| compound | space group | system | functional | result | measured |
|---|---|---|---|---|---|
| La6Co2Pt | P-31m | - | DFT-r2SCAN | elastic modulus C33 29.17 GPa; elastic modulus C44 3.11 GPa; Voigt-Reuss-Hill Poisson ratio ν_VRH 0.361; polycrystalline longitudinal sound velocity 2.241 km/s; transverse elastic wave velocity in the polycrystal 1.044 km/s; Debye temperature (elastic) 108.9 K | - |
| MnFe2Al | P4/mmm | - | DFT-PBEsol | elastic modulus C33 209.6 GPa; elastic modulus C44 140.0 GPa; highest spin magnetic moment among all atomic sites 2.143 μ_B; magnetocrystalline anisotropy energy (MAE, easy axis positive) -0.016 meV/atom; volumetric magnetocrystalline anisotropy Kmc (positive for easy axis, negative for easy plane) -0.222 MJ/m³; orbital part of the moment on the most strongly magnetic element 0.013 μ_B | - |
| Y2CuO4 | I4/mmm | - | DFT-PBEsol | elastic modulus C33 258.6 GPa; elastic modulus C44 29.64 GPa; Voigt-Reuss-Hill Poisson ratio ν_VRH 0.320; polycrystalline longitudinal sound velocity 6.407 km/s; transverse elastic wave velocity in the polycrystal 3.296 km/s; Debye temperature (elastic) 479.1 K | - |
| Ta2Au2C | R-3m | - | DFT-r2SCAN | elastic modulus C33 314.2 GPa; elastic modulus C44 77.44 GPa; Voigt-Reuss-Hill Poisson ratio ν_VRH 0.355; polycrystalline longitudinal sound velocity 4.173 km/s; transverse elastic wave velocity in the polycrystal 1.977 km/s; Debye temperature (elastic) 266.3 K | - |
| TiWS3Se | P3m1 | - | r2SCAN+D3(BJ) | elastic modulus C33 52.75 GPa; elastic modulus C44 10.53 GPa; Voigt-Reuss-Hill Poisson ratio ν_VRH 0.255 | - |
| VTa8 | I4/mmm | on the lattice of VMo8 | DFT-r2SCAN | elastic modulus C33 440.5 GPa; elastic modulus C44 95.38 GPa; Voigt-Reuss-Hill Poisson ratio ν_VRH 0.366; polycrystalline longitudinal sound velocity 4.961 km/s; transverse elastic wave velocity in the polycrystal 2.283 km/s; Debye temperature (elastic) 308.1 K | - |
| Hf8Ru3Pd | P4/mmm | - | DFT-PBEsol | elastic modulus C33 208.4 GPa; elastic modulus C44 78.84 GPa; Voigt-Reuss-Hill Poisson ratio ν_VRH 0.297; polycrystalline longitudinal sound velocity 4.281 km/s; transverse elastic wave velocity in the polycrystal 2.302 km/s; Debye temperature (elastic) 291.0 K | - |
| NbAuAl | P63/mmc | - | DFT-r2SCAN | elastic modulus C33 243.6 GPa; elastic modulus C44 79.03 GPa; Voigt-Reuss-Hill Poisson ratio ν_VRH 0.310; polycrystalline longitudinal sound velocity 5.064 km/s; transverse elastic wave velocity in the polycrystal 2.659 km/s; Debye temperature (elastic) 346.4 K | - |
| Pb4CdS2Se3 | R-3m | with the lattice vectors of Pb4MgS2Se3 | DFT-PBEsol | elastic modulus C33 87.55 GPa; elastic modulus C44 36.72 GPa; Voigt-Reuss-Hill Poisson ratio ν_VRH 0.314; polycrystalline longitudinal sound velocity 3.503 km/s; transverse elastic wave velocity in the polycrystal 1.825 km/s; Debye temperature (elastic) 205.9 K | - |
| hexagonal niobium disilicide | - | - | DFT-r2SCAN | elastic modulus C33 468.6 GPa; elastic modulus C44 144.2 GPa; Voigt-Reuss-Hill Poisson ratio ν_VRH 0.176; polycrystalline longitudinal sound velocity 8.260 km/s; transverse elastic wave velocity in the polycrystal 5.179 km/s; Debye temperature (elastic) 695.3 K | C33 468 GPa (single crystal, resonant ultrasound spectroscopy), C44 145.3 GPa (single crystal, resonant ultrasound spectroscopy), Poisson's ratio 0.18 (single crystal, isotropic average of resonant ultrasound elastic constants), Debye temperature 608 K (calorimetric, low-temperature specific heat) |
| SrMnTeO6 | P312 | - | DFT-r2SCAN | elastic modulus C33 126.2 GPa; elastic modulus C44 44.93 GPa; highest spin magnetic moment among all atomic sites 2.636 μ_B; Voigt-Reuss-Hill Poisson ratio ν_VRH 0.290; polycrystalline longitudinal sound velocity 6.011 km/s; transverse elastic wave velocity in the polycrystal 3.269 km/s | - |
| Ba2TaPbO6 | P4/mmm | - | DFT-PBEsol | elastic modulus C33 218.2 GPa; elastic modulus C44 46.57 GPa; Voigt-Reuss-Hill Poisson ratio ν_VRH 0.279; polycrystalline longitudinal sound velocity 5.128 km/s; transverse elastic wave velocity in the polycrystal 2.840 km/s; Debye temperature (elastic) 380.0 K | - |